First-principles data

formula  space group  system  functional  remark  result  experiment
nickel vanadium oxide Ni3V2O8  Cmce, no. 64  point defect Cu_Ni (site 2 of 2), 1 in 6  HSE06  doubtful: it includes the strain energy of another functional's geometry  substitution energy 2.0 eV  -
ZrRh3Zn2  P-3m1  -  PET-MAD-S 1.6 (machine-learned potential)  -  bulk modulus K 176 GPa  -
platinum bismuth arsenide PtBiAs  P2_13, no. 198  -  SevenNet-l3i5 (machine-learned potential)  -  atomic volume 22 Å^3/atom  -
aluminum tin selenide Al2SnSe  I-42d, no. 122  -  HSE06  -  E_f -0.3 eV/atom  -
ScNi2Sb  P63/mmc  (10-10) surface, 10.9 Å film  HSE06  doubtful: it includes the strain energy of another functional's geometry  surface energy 1.8 J m⁻²  -
iron palladium platinum boride Fe4PdPtB4  P4/m, no. 83  -  r2SCAN  -  ρ_calc 9.561 g/cc; nearest-neighbor distance averaged over all atoms 2.058 angstrom; unit cell dimension a 5.612 angstrom; unit-cell parameter c 3.132 angstrom; avg. distance from Pd to its 4 NNs 2.276 angstrom; avg. distance from Pt to its 4 NNs 2.256 angstrom  -
yttrium tantalum oxide YTaO4  I4_1/amd, no. 141  -  HSE06  -  theoretical bandgap 6.1 eV  YTaO4 (P2/c): optical gap 5.1 eV (at an unstated temperature, from absorption and luminescence, on a powder)
Ag-Cu-Al compound AgCu3Al3  R3m, no. 160  (11-20) surface, 6.9 Å film  r2SCAN  -  nearest-neighbor distance averaged over all atoms 2.551 angstrom; z_max − z_min of the slab's atomic positions 5.776 angstrom; shortest interatomic distance 2.364 angstrom  -
YRu2GeSi  I4mm, no. 107  -  PBEsol  -  atomic volume 17 Å^3/atom  -
La2Ir4GeAs3  P-4m2  -  optB88-vdW  -  mean density of states in a window of roughly ±0.4 eV centred on E_F 0.566 states/eV per atom  -
yttrium lead telluride Y2PbTe4  P-1, no. 2  point defect Va_Te^× (5-fold site), 35-atom cell  PBEsol  -  average displacement of first-nearest-neighbor atoms away from the defect site -0.069 angstrom; maximum displacement of a host atom from its unrelaxed position 0.472 angstrom  -
Y2PTe  P6_3/mmc, no. 194  point defect Dy_Y, 1 in 16  PBEsol  -  mean density of states in a window of roughly ±0.4 eV centred on E_F 0.520 states/eV per atom; electron spin polarization in an energy window around E_F -26.09 %; total spin moment per cell 4.579 μ_B; largest on-site spin moment 4.620 μ_B  -
Fe(11-20)  P6/mmm, no. 191  5.7 Å film  MEAM (force field)  -  surface energy 2.2 J m⁻²  Fe (δ, Im-3m): mean surface energy 2.22 J/m² (high temperature, printed temperature unit doubtful)
Li-Zn-Sc-Ni compound Li3ZnSc8Ni4  I4/mmm, no. 139  -  r2SCAN  -  E_f -0.2 eV/atom  -
Bi2Te2O  C2/m  -  SevenNet-l3i5+D3(BJ) (machine-learned potential)  -  Voigt–Reuss–Hill shear modulus 10.48 GPa; Hill-averaged Young's modulus 29.24 GPa; ν_VRH 0.395  -
Ca-Mg-In-Zn compound Ca2Mg3InZn8  P-4m2, no. 115  -  PBEsol  -  atomic volume 19 Å^3/atom  -
VPtB  Cmcm  -  PBEsol  -  atomic volume 11 Å^3/atom  -
ordered AgTe0.5S1.5(0 1 0)  Cc, no. 9  17.0 Å film  HISS+SOC  -  theoretical E_g^dir 2.914 eV  -
lanthanum copper oxide LaCuO3  Ama2, no. 40  point defect Ca_La, 1 in 8  WC  -  theoretical widest band gap in the vicinity of the Fermi level 0.618 eV; theoretical E_LUMO − E_HOMO 0.179 eV  -
palladium tin selenide Pd5SnSe2  I4/mmm, no. 139  two-dimensional crystal, 2 layers  HSE06+D3(BJ)  -  workfunction 5.1 eV  -
HfTaS3Se  Pm, no. 6  two-dimensional crystal, 3 layers  HSEsol  -  mean density of states in a window of roughly ±0.2 eV centred on E_F 0.311 states/eV per atom  -
LiTlZnSe2  P3m1  -  LDA  doubtful: it includes the strain energy of another functional's geometry  E_f -0.7 eV/atom  -
zirconium tantalum silicide ZrTa2Si2  P4/mbm, no. 127  point defect W_Zr, 1 in 6  r2SCAN+SOC  -  mean density of states in a window of roughly ±0.4 eV centred on E_F 0.386 states/eV per atom  -
W-Ru-Cu-Al compound WRuCu2Al6  Amm2, no. 38  (0 1 0) surface, 4.3 Å film  PBEsol  -  workfunction 4.3 eV  -